First-principles data

antiperovskite SnCa₃O (Pm-3m), ε_biax = -0.75% in the (111) plane; CHGNet 0.3.0 (machine-learned potential) (remark: without LO-TO splitting); highest optical phonon frequency at Γ 162 1/cm
Zr2MnFeRu4 (I4/mmm); r2SCAN+rVV10; V/N 15.2 Å^3/atom
Hf2CSi (Pmn21); DFT-PBEsol; density 10.65 g/cm3; mean nearest-neighbor separation 2.348 angstrom; cell length a 3.211 angstrom; unit cell dimension b 7.077 angstrom; length of lattice vector c 5.450 angstrom; mean radius of the first coordination shell around the hafnium site 2.465 angstrom
CrLi₂OF₅ (Cm); DFT-r2SCAN; density 2.939 g/cm3; mean nearest-neighbor separation 1.772 angstrom; cell length a 4.994 angstrom; unit cell dimension b 8.855 angstrom; length of lattice vector c 4.744 angstrom; cell angle beta (conventional cell) 107.7 degrees
TiVHf₂N₄ (Pmm2), fixed Hf₂ZrTiN₄ cell; DFT-r2SCAN; D(E) averaged from about 0.2 eV below to about 0.2 eV above EF 0.305 states/eV per atom; spin polarisation of the electronic states near the Fermi level -21.53 %; maximum spin magnetic moment on a single atom 1.939 Bohr magnetons
scandium oxysulfide (P-3m1); MACE-MPA-0+D3(BJ) (machine-learned potential); bulk elastic modulus 129 GPa
Pb₄Mg₃S₇ (R-3m), uniaxial [0001] strain of +2.25%; DFT-r2SCAN; cell length a 3.933 angstrom; length of lattice vector c 71.65 angstrom; density 5.845 g/cm3; mean nearest-neighbor separation 2.818 angstrom; shortest Mg nearest-neighbour distance 2.676 angstrom; d_max from Mg to its first coordination shell 2.713 angstrom
LiCa₂SrBa (P4/mmm); PET-OMat-S (machine-learned potential); V/N 47.0 Å^3/atom
ZnSrBaTeO₆ (Cm); HISS (remark: doubtful: it includes the strain energy of another functional's geometry); energy of mixing ΔE_mix (reference states: Sr₂ZnTeO₆ and Ba₂ZnTeO₆, both in space group C2/m) 12.20 meV/atom
gallium sesquisulfide (I4₁md); DFT-HSE06; calculated band gap 3.75 eV; vs lab value: Ga2S3 (monoclinic, Cc): band gap = 3.05 eV (single crystal, 300 K, thermoreflectance)
NiPtSi (P3m1); DFT-HSE06; V/N 13.3 Å^3/atom
Sr₂SH₂ (P-3m1); DFT-HSE06; V/N 21.1 Å^3/atom
SnAgPdHf (F-43m); PET-OMat-S (machine-learned potential); heat of formation -0.34 eV atom⁻¹
Ag₃Al₃Ti₂ (Pm); PET-OMat-S (machine-learned potential) (remark: doubtful: the cells may differ in a second way, such as a distortion that only some of them made, so their differences needn't come from the stated change); shear modulus (VRH average) 41.76 GPa; aggregate Young's modulus Y (VRH) 110.3 GPa; highest zone-center phonon frequency of the computed cell 320.6 1/cm
Sr2CuO2F2 (I4/mmm); DFT (LDA); V/N 13.5 Å^3/atom
Cd5HgZn2Te8 (P3m1); DD-PBE0; calculated minimum direct band gap 1.025 eV